{"formula": "AgBaH4Na", "sg": "No. 156", "xc": "r2SCAN with spin–orbit coupling", "spin splitting ΔEVB [meV]": 23, "conduction-band spin splitting [meV]": 0.00, "CB spin-splitting coefficient α [eV Å]": 0.10}
{"formula": "TiAu6In", "sg": "C2/m", "xc": "DFT-r2SCAN", "modulus of rigidity (G) [GPa]": 28.9, "Young modulus [GPa]": 81.1, "Poisson's ratio": 0.40, "ρ_calc [g/cm3]": 15.8, "incompressibility K [GPa]": 139, "AU": 1.3}
{"formula": "Nb4W5", "sg": "No. 139", "xc": "DFT-r2SCAN", "11 component of the elastic stiffness tensor in Voigt notation [GPa]": 412, "12 component of the elastic stiffness tensor in Voigt notation [GPa]": 167, "13 component of the elastic stiffness tensor in Voigt notation [GPa]": 165, "33 component of the elastic stiffness tensor in Voigt notation [GPa]": 429, "44 component of the elastic stiffness tensor in Voigt notation [GPa]": 76.4, "66 component of the elastic stiffness tensor in Voigt notation [GPa]": 72.1}
{"formula": "Al4LuNi", "sg": "No. 63", "xc": "DFT-r2SCAN", "44 component of the elastic stiffness tensor in Voigt notation [GPa]": 60.1, "55 component of the elastic stiffness tensor in Voigt notation [GPa]": 90.9, "66 component of the elastic stiffness tensor in Voigt notation [GPa]": 74.6}
{"formula": "AgAsBr4", "sg": "No. 15", "xc": "DFT-HSE06", "computed direct gap Eg^dir [eV]": 2.86, "computed SOC-corrected band gap [eV]": 2.67}
{"formula": "pyrite platinum diphosphide", "xc": "DFT-HSE06", "computed direct gap Eg^dir [eV]": 2.12, "computed SOC-corrected band gap [eV]": 1.68, "computed minimum direct band gap with spin-orbit coupling [eV]": 2.16}
{"formula": "AlBa3N3", "sg": "No. 176", "xc": "DFT-r2SCAN", "mh (∥ ab) [mₑ]": 19, "hole effective mass along [001] [mₑ]": 0.61}
{"formula": "Bi2La4Ni", "sg": "No. 139", "xc": "r2SCAN+rVV10", "number of 6s electrons per bismuth atom in filled states": 1.6, "centroid of the occupied Bi 6s PDOS (EF = 0) [eV]": -10.91, "number of 6p electrons per bismuth atom in filled states": 3.7, "centroid of the occupied Bi 6p PDOS (EF = 0) [eV]": -2.47}
{"formula": "BiGaO6Sr2", "sg": "No. 14", "xc": "DFT-r2SCAN", "bandgap pressure coefficient αP [meV/GPa]": 39.3, "computed derivative of the band gap with respect to ln V [eV]": -5.71, "computed volume deformation potential of the minimum direct band gap [eV]": -5.61, "incompressibility K [GPa]": 145}
{"formula": "Bi2CLa2Y2", "sg": "No. 139", "xc": "r2SCAN+rVV10", "compression modulus [GPa]": 66}
{"formula": "La2MnRaS5", "sg": "No. 140", "xc": "r2SCAN+rVV10", "mn* parallel to the (001) plane [mₑ]": 0.49, "electron effective mass along the c axis [mₑ]": 1.1}
{"formula": "Sn5Sr3", "sg": "No. 63", "xc": "DFT-r2SCAN", "mean atomic volume [Å³/atom]": 31.8, "experiment": "volume 30.90 Å³/atom (diffraction)"}
{"formula": "C3HfTi2", "sg": "No. 71", "xc": "DFT-r2SCAN", "400–700 nm absorption cross section per volume of a sphere in water in the small-particle limit [μm²/μm³]": 13, "700–1350 nm absorption cross section per volume of a sphere in water in the small-particle limit [μm²/μm³]": 6.1}
{"formula": "B2DyFe2", "sg": "No. 139", "xc": "DFT-r2SCAN", "mean atomic volume [Å³/atom]": 11.8}
{"formula": "KZC", "sg": "No. 62", "xc": "r2SCAN with spin–orbit coupling", "spin splitting ΔEVB [meV]": 0.00, "spin-splitting coefficient αVB [eV Å]": 0.00, "conduction-band spin splitting [meV]": 0.00, "CB spin-splitting coefficient α [eV Å]": 0.00}
{"formula": "As2Ni3Sc", "sg": "No. 12", "xc": "DFT-r2SCAN", "electronic density of states at the Fermi level N(EF) [per eV per atom]": 0.52}
{"formula": "BaCoPdSb2", "sg": "No. 129", "xc": "DFT-r2SCAN", "Co spin moment magnitude (with SOC) [μ_B]": 1.82}
{"formula": "MnO3Rb2", "sg": "No. 63", "xc": "r2SCAN+U", "hole effective mass along [001] [mₑ]": 1.1, "hole effective mass along the b axis [mₑ]": 10, "hole eff. mass (a direction) [mₑ]": 19}
{"formula": "LuV2O6", "sg": "P-1", "xc": "r2SCAN+U", "electron effective mass at 26° from the normal to the ab plane [mₑ]": 9.7, "electron effective mass at 19° from the a axis [mₑ]": 18, "me* at 9° from the (010) plane normal [mₑ]": 42}
{"formula": "CoMoZn2", "sg": "No. 99", "xc": "DFT-r2SCAN", "L* (CIELAB colour)": 80, "a* coordinate in CIELAB color space": 2, "b* (CIELAB color)": 0.00, "CIELAB chroma C*": 2}
{"formula": "Co3Ga4Ir", "sg": "No. 139", "xc": "DFT-r2SCAN", "real part of the relative permittivity at 633 nm": 0.20, "imaginary relative permittivity (2nk) at 633 nm": 17}
{"formula": "IrNi3", "sg": "No. 139", "xc": "DFT-r2SCAN", "mean imaginary part of the interband dielectric function from 800 to 2500 nm": 62}
{"formula": "C3Ge3Ta2V4", "sg": "No. 15", "xc": "DFT-r2SCAN", "formation energy from the elements [eV per atom]": -0.53}
{"formula": "TiCo2Ir", "sg": "P4/mmm", "xc": "DFT-r2SCAN", "net magnetic moment μ [Bohr magnetons per atom]": 0.70}
{"formula": "In3Mn5O12", "sg": "No. 1", "xc": "DFT-HSE06", "computed electronic band gap [eV]": 0.00}
{"formula": "α-bismuth pyrostannate", "sg": "No. 9", "xc": "r2SCAN with spin–orbit coupling", "spin splitting ΔEVB [meV]": 2, "conduction-band spin splitting [meV]": 8, "CB spin-splitting coefficient α [eV Å]": 0.20}
{"formula": "C8H6O2", "sg": "No. 14", "xc": "DFT-HSE06", "computed direct gap Eg^dir [eV]": 3.96, "computed SOC-corrected band gap [eV]": 3.96}
{"formula": "Cl9Cu2NiRb3", "sg": "No. 164", "xc": "r2SCAN+U", "number of 3p electrons per chlorine atom in filled states": 5.6, "centroid of the occupied Cl 3p PDOS (EF = 0) [eV]": -1.97}
{"formula": "Ag2NpS6Sc2", "sg": "No. 12", "xc": "DFT-r2SCAN", "number of 4d electrons per silver atom in filled states": 9.8, "DOS-weighted average of E − E_VBM over occupied Ag 4d states [eV]": -3.25, "number of 3d electrons per scandium atom in filled states": 1.6, "number of 6d electrons per neptunium atom in filled states": 2.4, "number of 5f electrons per neptunium atom in filled states": 4.0, "DOS-weighted average of E − E_VBM over occupied Np 5f states [eV]": -0.66}
{"formula": "Cl6CsMgNi", "sg": "No. 5", "xc": "r2SCAN+U+rVV10", "computed direct gap Eg^dir [eV]": 0.53}
{"formula": "La4IrPS2", "sg": "P2/m", "xc": "r2SCAN+rVV10", "reflectivity for light of wavelength 450 nm [%]": 36, "reflectivity for light of wavelength 550 nm [%]": 33, "reflectivity for light of wavelength 633 nm [%]": 27, "reflectivity for light of wavelength 650 nm [%]": 26}
{"formula": "C10H15N3O8", "sg": "No. 1", "xc": "r2SCAN+rVV10", "B/G": 2.62, "longitudinal elastic wave velocity (vl) [km/s]": 4.72, "shear sound velocity [km/s]": 2.37, "average speed of sound [km/s]": 2.66, "Debye temp. [K]": 392, "glass limit of κ_lat [W m⁻¹ K⁻¹]": 1.3}